Calculations on SrTiO3 (space group Pm-3m) (on the lattice of SrMnO3) with PET-OMat-S (machine-learned potential) yield a bulk modulus of 209 GPa. When unstrained SrTiO3 (Pm-3m) is measured, the bulk modulus is 168.6 GPa (pulse-echo ultrasonics at ambient conditions).
Calculations on W2NbCN2 (space group Cm) (Cm order with 44% unlike pairs) with TPSS yield a density of states within about 0.4 eV of the Fermi level of 0.383 states/eV per atom.
Calculations on AgO2 (space group #227) (constrained to the CuO2 lattice) with GGA-PBE (remark: doubtful) yield a density of states within about 0.4 eV of the Fermi level of 1.028 states/eV per atom.
With HSE06@PBE, we obtain for CdGeO3 (space group #167) (-1% isotropic strain within the (0001) plane) a calculated smallest direct gap of 2.848 eV.
With PET-MAD-S 1.6 (machine-learned potential), we obtain for Si4CGe3 (space group Pm) a volume of 18 Å³ per atom.
With r²SCAN, we obtain for K5CoO4 (space group #31) a magnetic moment of 0.0 μB per atom.
Calculations on MoReS3Se (space group #187) with WC (remark: doubtful: it includes the strain energy of another functional's geometry) yield a formation energy of -0.6 eV per atom.
With WC, we obtain for 3C-SiC a volume of 10 Å³ per atom. Measurements on SiC (F-43m) find a volume of 10.35 Å³/atom (diffraction).
With vdW-DF-cx, we obtain for RhCo6 (space group #63) a density of states within about 0.4 eV of the Fermi level of 1.251 states/eV per atom, a spin polarisation near the Fermi level of -47.60 % and a largest spin moment on one atom of 1.712 μB.
With LDA, we obtain for a 2D slab of ZnPb2O3 (constrained to the ZnSn2O3 lattice) a calculated band gap of 2.0 eV.
With GGA-PBE, we obtain for TiWO5 (space group #9) a volume of 12 Å³ per atom.
Calculations on MgGeN2 (space group #166) with GW (G0W0@PBE) yield a calculated band gap of 3.7 eV. Measurements on MgGeN2 (Pna21) find a band gap of 4.28 eV (film, optical transmittance).
Calculations on SrN2 (space group #139) (constrained to the CaN2 lattice) with r²SCAN yield a density of states within about 0.2 eV of the Fermi level of 0.419 states/eV per atom and a mean Fermi velocity of 6.141 10⁵ m/s.
With PBE+U, we obtain for Ca2TiVO6 (space group P-1) a lattice constant a of 5.439 Å, a lattice constant b of 5.450 Å and a lattice constant c of 9.405 Å.
With r²SCAN, we obtain for trigonal Cs3Sb2Br9 (space group P-3m1) (remark: without LO-TO splitting) a highest zone-center phonon of 206 cm⁻¹. When it is measured, the highest zone-centre phonon is 210.9 cm⁻¹ (trigonal layered halide perovskite, powder, Raman scattering).
With LDA (VWN), we obtain for Co3NiCu3Hg (space group #187) a density of states within about 0.2 eV of the Fermi level of 0.918 states/eV per atom, a spin polarisation near the Fermi level of -58.27 % and a largest spin moment on one atom of 1.493 μB.